{"compound": "Ba₂LaTaO₆", "space_group": "C2/m, monoclinic", "system": "Sc substitutional on La, 1/4 substitution", "method": "hybrid DFT (HSE06)", "calculated largest energy gap near the Fermi level [eV]": 4.878, "calculated energy gap between occupied and unoccupied states [eV]": 4.878}
{"compound": "Na₂ScCrSe₄", "space_group": "P2/m, monoclinic", "system": "Cl substitutional on Se (next to 1 Cr, 3 Na and 2 Sc), 1/16 substitution", "method": "GW (G0W0@r2SCAN)", "remark": "doubtful", "calculated largest energy gap near the Fermi level [eV]": 0.953, "calculated energy gap between occupied and unoccupied states [eV]": 0.953}
{"compound": "Sc₂S₃", "space_group": "P1̄, triclinic", "system": "Sb substitutional on S (site 2 of 6), 1/24 substitution", "method": "hybrid DFT (HSE06)", "calculated largest energy gap near the Fermi level [eV]": 0.817, "calculated energy gap between occupied and unoccupied states [eV]": 0.817, "net spin magnetisation per cell [Bohr magnetons]": 1, "largest single-site spin moment (m_max) [Bohr magnetons]": 0.384, "expt.": "undoped Sc2S3 (Fddd): band gap 2.8 eV"}
{"compound": "Ba₂PbB₆O₁₂", "space_group": "R3̄, rhombohedral", "system": "La substitutional on Ba, 1/4 substitution", "method": "hybrid DFT (HSE06)", "calculated largest energy gap near the Fermi level [eV]": 4.435, "calculated energy gap between occupied and unoccupied states [eV]": 0.000}
{"compound": "AlZrTaO₆", "space_group": "P4₂nm, tetragonal", "system": "neutral O self-interstitial, supercell of 36 atoms", "method": "DFT-PBEsol", "calculated largest energy gap near the Fermi level [eV]": 3.176, "calculated energy gap between occupied and unoccupied states [eV]": 3.176}
{"compound": "CaBi₂O₆", "space_group": "P4₂/mnm, tetragonal", "method": "hybrid DFT (HSE06)", "calculated largest energy gap near the Fermi level [eV]": 1.045, "calculated energy gap between occupied and unoccupied states [eV]": 1.045}
{"compound": "FrCuCl₃", "space_group": "C2/c, monoclinic", "system": "neutral Cl-site vacancy (5-fold site), supercell of 30 atoms", "method": "r2SCAN+D3(BJ)", "calculated largest energy gap near the Fermi level [eV]": 3.087, "calculated energy gap between occupied and unoccupied states [eV]": 0.000}
{"compound": "Bi₂In₃SbTe₉", "system": "neutral Bi-site vacancy in a sheet, supercell of 30 atoms", "method": "TASK", "calculated largest energy gap near the Fermi level [eV]": 0.377, "calculated energy gap between occupied and unoccupied states [eV]": 0.000}
{"compound": "Pt₃Se₄Te₂", "system": "neutral Pt-site vacancy (next to 3 Se and 3 Te) in a sheet, supercell of 27 atoms", "method": "hybrid DFT (HSE06)", "calculated largest energy gap near the Fermi level [eV]": 0.552, "calculated energy gap between occupied and unoccupied states [eV]": 0.552}
{"compound": "Cd₄Zn₄SSe₇", "space_group": "Pm, monoclinic", "system": "Tl substitutional on Cd (site 4 of 4), 1/8 substitution", "method": "DFT-PBEsol", "remark": "doubtful", "calculated largest energy gap near the Fermi level [eV]": 0.285}
{"compound": "CrVO4-type InPO₄", "system": "Si substitutional on In, 1/6 substitution", "method": "hybrid DFT (HSE06)", "calculated largest energy gap near the Fermi level [eV]": 4.075, "calculated energy gap between occupied and unoccupied states [eV]": 0.000, "expt.": "undoped InPO4 (orthorhombic, Cmcm): band gap 4.5 eV"}
{"compound": "Al₇P₆As", "space_group": "R3m, rhombohedral", "system": "neutral P-site vacancy (site 3 of 6), supercell of 56 atoms", "method": "DFT (r2SCAN)", "remark": "doubtful: the moment doesn't fit the electron count, so bands are partly filled on this k-mesh", "calculated largest energy gap near the Fermi level [eV]": 0.463, "calculated energy gap between occupied and unoccupied states [eV]": 0.000}
{"compound": "scheelite-type SrMoO₄", "space_group": "I4₁/a, tetragonal", "system": "Ag substitutional on Sr, 1/4 substitution", "method": "N12", "calculated largest energy gap near the Fermi level [eV]": 3.078, "calculated energy gap between occupied and unoccupied states [eV]": 0.140}
{"compound": "Mg₄PbSe₅", "space_group": "Imm2, orthorhombic", "system": "Te substitutional on Se (next to 4 Mg), 10% Te doping", "method": "MGGAC", "calculated largest energy gap near the Fermi level [eV]": 2.002, "calculated energy gap between occupied and unoccupied states [eV]": 2.002}
{"compound": "chalcopyrite CuAlS₂", "space_group": "I4̄2d, tetragonal", "system": "Au substitutional on Al, 1/8 substitution", "method": "DFT-PBEsol", "remark": "doubtful: the moment doesn't fit the electron count, so bands are partly filled on this k-mesh", "calculated largest energy gap near the Fermi level [eV]": 1.419, "calculated energy gap between occupied and unoccupied states [eV]": 0.000, "expt.": "undoped CuAlS2 (I-42d): band gap 3.45 eV"}
{"compound": "NpAl₃", "space_group": "Pm3̄m, cubic", "system": "neutral Np-on-Al antisite defect, supercell of 32 atoms", "method": "hybrid DFT (HSE06)", "remark": "doubtful", "calculated largest energy gap near the Fermi level [eV]": 0.399, "calculated energy gap between occupied and unoccupied states [eV]": 0.399, "net spin magnetisation per cell [Bohr magnetons]": 0.000, "largest single-site spin moment (m_max) [Bohr magnetons]": 4.220}
{"compound": "BaCaS₂", "space_group": "P6₃/mmc, hexagonal", "method": "hybrid DFT (HSE06)", "calculated largest energy gap near the Fermi level [eV]": 2.998, "calculated energy gap between occupied and unoccupied states [eV]": 2.998}
{"compound": "K₂AuMnBr₆", "space_group": "P1̄, triclinic", "method": "hybrid DFT (HSE06)", "remark": "doubtful", "calculated largest energy gap near the Fermi level [eV]": 1.809}
{"compound": "pyrite-type PbO₂", "system": "Ag substitutional on Pb, 1/8 substitution", "method": "hybrid DFT (HSE06)", "remark": "doubtful: the moment doesn't fit the electron count, so bands are partly filled on this k-mesh", "calculated largest energy gap near the Fermi level [eV]": 0.393, "calculated energy gap between occupied and unoccupied states [eV]": 0.000, "net spin magnetisation per cell [Bohr magnetons]": 0.750, "largest single-site spin moment (m_max) [Bohr magnetons]": 0.331, "expt.": "undoped PbO2 (β, P42/mnm): optical gap 1.7 eV"}
{"compound": "MgTa2O6", "space_group": "P42/mnm", "system": "Zr substituting for Ta, 1 in 8", "method": "DFT (r2SCAN)", "calculated largest energy gap near the Fermi level [eV]": 3.578, "calculated energy gap between occupied and unoccupied states [eV]": 0.000, "expt.": "MgTa2O6 (P42/mnm): optical gap 4.28 eV (at an unstated temperature, from the absorption edge in transmission, on a single crystal)"}
{"compound": "BaPbHf₂O₆", "space_group": "Amm2, orthorhombic", "method": "hybrid DFT (HSE06)", "calculated largest energy gap near the Fermi level [eV]": 5.105, "calculated energy gap between occupied and unoccupied states [eV]": 5.105}
{"compound": "InAl₃P₃As", "space_group": "Pmm2, orthorhombic", "system": "neutral P-site vacancy (site 3 of 3), supercell of 64 atoms", "method": "DFT-PBEsol", "calculated largest energy gap near the Fermi level [eV]": 0.928, "calculated energy gap between occupied and unoccupied states [eV]": 0.000}
{"compound": "rhombohedral La₂MnNiO₆", "system": "Mg substitutional on Ni, 1/4 substitution", "method": "DD-r2SCANH", "calculated largest energy gap near the Fermi level [eV]": 2.466, "calculated energy gap between occupied and unoccupied states [eV]": 2.466, "net spin magnetisation per cell [Bohr magnetons]": 18, "largest single-site spin moment (m_max) [Bohr magnetons]": 2.831, "expt.": "undoped La2MnNiO6 (phase not stated): band gap 1.08 eV (direct)"}
{"compound": "Rb₂ThSnS₄", "space_group": "P2/m, monoclinic", "system": "Na substitutional on Rb (site 2 of 2), 1/8 substitution", "method": "r2SCAN+rVV10", "calculated largest energy gap near the Fermi level [eV]": 1.533, "calculated energy gap between occupied and unoccupied states [eV]": 1.533}
{"compound": "orthorhombic AgCNS", "space_group": "Pnnm, orthorhombic", "method": "HISS", "calculated largest energy gap near the Fermi level [eV]": 3.998, "calculated energy gap between occupied and unoccupied states [eV]": 3.998, "expt.": "AgCNS (C2/c): band gap 3.4 eV (powder, nanostructure, diffuse reflectance)"}
{"compound": "In₂GaAl₂As₅", "space_group": "Imm2, orthorhombic", "system": "neutral Li interstitial, supercell of 30 atoms", "method": "hybrid DFT (HSE06)", "calculated largest energy gap near the Fermi level [eV]": 1.271, "calculated energy gap between occupied and unoccupied states [eV]": 0.000}
{"compound": "Sc₂I₃", "space_group": "C2/m, monoclinic", "system": "neutral I-site vacancy (site 1 of 3), supercell of 30 atoms", "method": "HSE06+D3(BJ)", "calculated largest energy gap near the Fermi level [eV]": 0.878, "calculated energy gap between occupied and unoccupied states [eV]": 0.878, "net spin magnetisation per cell [Bohr magnetons]": 1, "largest single-site spin moment (m_max) [Bohr magnetons]": 0.241}
{"compound": "ZrSSe", "space_group": "P6₃mc, hexagonal", "system": "neutral Se-site vacancy, supercell of 24 atoms", "method": "r2SCANh", "remark": "doubtful: a hybrid seldom loses a moment, so this one has probably kept a false state from its start", "calculated largest energy gap near the Fermi level [eV]": 0.892, "calculated energy gap between occupied and unoccupied states [eV]": 0.155, "net spin magnetisation per cell [Bohr magnetons]": 0.000, "largest single-site spin moment (m_max) [Bohr magnetons]": 0.037, "expt.": "ZrSSe (P-3m1): band gap 1.46 eV (single crystal, n-type, approximate)"}
{"compound": "ScCd₃InO₆", "space_group": "R3m, rhombohedral", "system": "Au substitutional on Cd (site 2 of 3), 1/12 substitution", "method": "DD-RSH-CAM", "remark": "doubtful", "calculated largest energy gap near the Fermi level [eV]": 1.466}
{"compound": "Tl₂Cr₂PbO₈", "space_group": "R3̄m, rhombohedral", "method": "DD-RSH-CAM", "calculated largest energy gap near the Fermi level [eV]": 3.948, "calculated energy gap between occupied and unoccupied states [eV]": 3.948}
{"compound": "Cd₃HgZn₄S₈", "space_group": "Pm, monoclinic", "system": "Li substitutional on Zn (site 1 of 4), 1/8 substitution", "method": "DFT-PBEsol", "calculated largest energy gap near the Fermi level [eV]": 1.184, "calculated energy gap between occupied and unoccupied states [eV]": 0.000}
{"compound": "GeS₂", "space_group": "P4₂/nmc, tetragonal", "method": "evGW@r2SCAN", "calculated largest energy gap near the Fermi level [eV]": 3.105, "calculated energy gap between occupied and unoccupied states [eV]": 3.105, "expt.": "GeS2 (amorphous, glass): optical gap 3.2 eV (approximate)"}